Simulation summary

orthorhombic CsYCdSe3 in Cmcm, #63 by MACE-MPA-0+D3(BJ) (machine-learned potential) → atomic volume 30.8 Å^3/atom [lab value: volume = 30.91 Å³/atom (153 K, diffraction)]
Ba2ZrTiO6 in Fm-3m, +2% biaxial strain in the (001) plane, other dimensions held by DFT (PBEsol) → energy difference ΔE with respect to the unstrained lattice 13.12 meV atom⁻¹, average of the two in-plane principal stresses (tension taken as positive) 7.374 GPa